Calculated properties

a (10-10)-oriented wurtzite aluminum phosphide surface [P63mc] (10.1 Å film) was studied in HSE06, where its IP equals 6.17 eV.

A freestanding sheet of PbSnSe2 was studied in SCAN (remark: doubtful), where its IP equals 4.19 eV.

a (010)-oriented AlGaS3 surface [Cm] (3.6 Å film) was studied in PBEsol, where its IP equals 5.58 eV.

a (11-20)-oriented ZnSiCS surface [R3m] (9.9 Å film) was studied in LDA, where its IP equals 5.22 eV.

a (010)-oriented SnPb4S3Te2 surface [I4mm] (6.2 Å film) was studied in PBE, where its IP equals 3.88 eV.

a (11-20)-oriented Hg2SeTe surface [P3m1] (6.7 Å film) was studied in HSE06, where its IP equals 5.73 eV.

Within LDA, a (11-20)-oriented thallium indium disulfide-III surface (9.6 Å film) is found to have an IP of 4.79 eV.

The (11-20) surface of WMoN2 [P3m1] (5.8 Å film) was studied in PBEsol, where its IP equals 4.18 eV.

Within PBE+D3(BJ), a (10-10)-oriented surface of greenockite (cadmium sulfide) (3.6 Å film) is found to have an IP of 5.80 eV. As measured, CdS (P63mc) has an ionisation energy of 7.21 eV.

Within PBE, a neutral Bi-on-Sb antisite in a sheet of BiSbSeTe2 (20-atom cell) is found to have an IP of 5.27 eV.

The (010) surface of SnGe4Se2Te3 [Cm] (6.2 Å film) was studied in rSCAN, where its IP equals 4.86 eV.

Within PBE+D3(BJ), a freestanding sheet of PtSnSe4 [C2/m] (2 layers) is found to have an IP of 5.33 eV.

Within PBEsol, a (11-20)-oriented InBSb2 surface [P3m1] (8.1 Å film) is found to have an IP of 4.43 eV.

a (001)-oriented alpha-cristobalite germanium dioxide surface (7.3 Å film) was studied in PBEsol, where its IP equals 8.13 eV.

A sheet of 1T-SnSe2 [P-3m1] (5 layers) was studied in RPBE+D3, where its IP equals 5.90 eV.

a (11-20)-oriented ZnHgSeTe surface [R3m] (8.6 Å film) was studied in r2SCAN, where its IP equals 5.57 eV.

a (110)-oriented KRbBrI surface [P4/mmm] (14.1 Å film) was studied in SCAN, where its IP equals 6.05 eV.

a (11-20)-oriented AlGa2As3 surface [P3m1] (4.1 Å film) was studied in PBE, where its IP equals 5.37 eV.

Within HSE06, a freestanding sheet of BN (boron nitride) [P-6m2] (2 layers) (remark: doubtful) is found to have an IP of 6.68 eV.

A freestanding sheet of 1T-platinum disulfide [P-3m1] (2 layers) was studied in LDA, where its IP equals 5.83 eV.

The (10-10) surface of wurtzite ZnO [P63mc] (11.2 Å film) was studied in PBE+D3(BJ)+U, where its IP equals 6.18 eV. Experiment gives it an ionisation energy of 7.82 eV ((10-10) face).

A freestanding sheet of 1T-SnSSe (4 layers) was studied in HSE06@PBE (remark: doubtful), where its IP equals 6.83 eV.

The (11-20) surface of GaAlO3 [R3c] (7.3 Å film) was studied in PBE+D3, where its IP equals 6.99 eV.

a (11-20)-oriented Mg2SSe surface [R-3m] (7.5 Å film) was studied in PBEsol, where its IP equals 5.14 eV.

a (110)-oriented tetragonal silver gallium sulfide surface (5.9 Å film) was studied in LDA, where its IP equals 6.20 eV.

Within PBE0@PBE, a (100)-oriented surface of BPS4 (boron thiophosphate) [I-4] (5.3 Å film) is found to have an IP of 6.82 eV.

A sheet of Sb2Ge3O9 was studied in HSE06@PBE, where its IP equals 7.35 eV.

Within r2SCAN+D3(BJ), a freestanding sheet of HfS3 (hafnium trisulfide) [P21/m] (2 layers) is found to have an IP of 6.20 eV.

A (11-20)-oriented surface of CdAs2O6 (cadmium metaarsenate) [P-31m] (4.9 Å film) was studied in PBEsol, where its IP equals 7.72 eV.

Within PBE0@PBE, a (110)-oriented zinc-blende gallium nitride surface (7.9 Å film) is found to have an IP of 6.97 eV. Experimentally, GaN (P63mc) has an ionisation energy of 7.5 eV (p-type; sum of electron affinity and band gap).

Within LDA, a (11-20)-oriented NaNCO surface [R3m] (6.9 Å film) is found to have an IP of 6.48 eV.

The (010) surface of α-SnS [Pnma] (6.0 Å film) was studied in HSE06@PBE, where its IP equals 5.50 eV. When SnS (Pnma) is measured, the ionisation energy is 4.71 eV (single crystal, 300 K, XPS).